Computed values

PBEsol predicts that the (1 1 0) surface of zinc-blende aluminum phosphide (5.8 Å thick) has an IP of 5.59 eV.
PBE predicts that a 2D sheet of 1T-platinum diselenide (2-layer-thick film) has an IP of 4.73 eV.
PBEsol predicts that a neutral oxygen vacancy defect (Va_O) (site 6 of 6) in LuAgV4O12 (space group P-1) (36-site supercell) has a mean radial displacement of the defect's first coordination shell (positive outward) of 0.167 Å and a maximum displacement of a host atom from its unrelaxed position of 0.185 Å.
PBEsol gives the (0 0 1) surface of FeRu (space group Fd-3m) (7.3 Å thick) (remark: not the ground state) a specific surface energy of 3.01 J m-2.
vdW-DF-cx predicts that a 2D sheet of VSe2 (vanadium diselenide) (space group P-3m1) (2-layer-thick film) has a work function of 5.14 eV. Experimentally, VSe2 (P-3m1) has a work function of 5 eV (film, 1 layer, 300 K, synchrotron photoemission).
PBE gives Mo substituting for Nb in TiTaNbC3 (space group P3m1) (1 in 4) an a-axis length of 3.132 Å, a lattice parameter c of 7.647 Å, a doped-site bond distance d_avg, averaged over the 6 nearest neighbours of 2.218 Å and a ΔV/V (per-atom volumes) of -0.701 %.
PBEsol gives Sn substituting for Ga in Ag2InGaTe4 (space group I-4) (1 in 5) (remark: doubtful) a cell spin magnetic moment of 0.244 μB and a maximum local spin moment of 0.029 μB.
r2SCAN+rVV10 predicts that the (11-20) surface of In4AlP3As2 (space group R3m) (6.2 Å film) (remark: doubtful: it includes the strain energy of another functional's geometry) has a specific surface energy of 0.82 J m-2.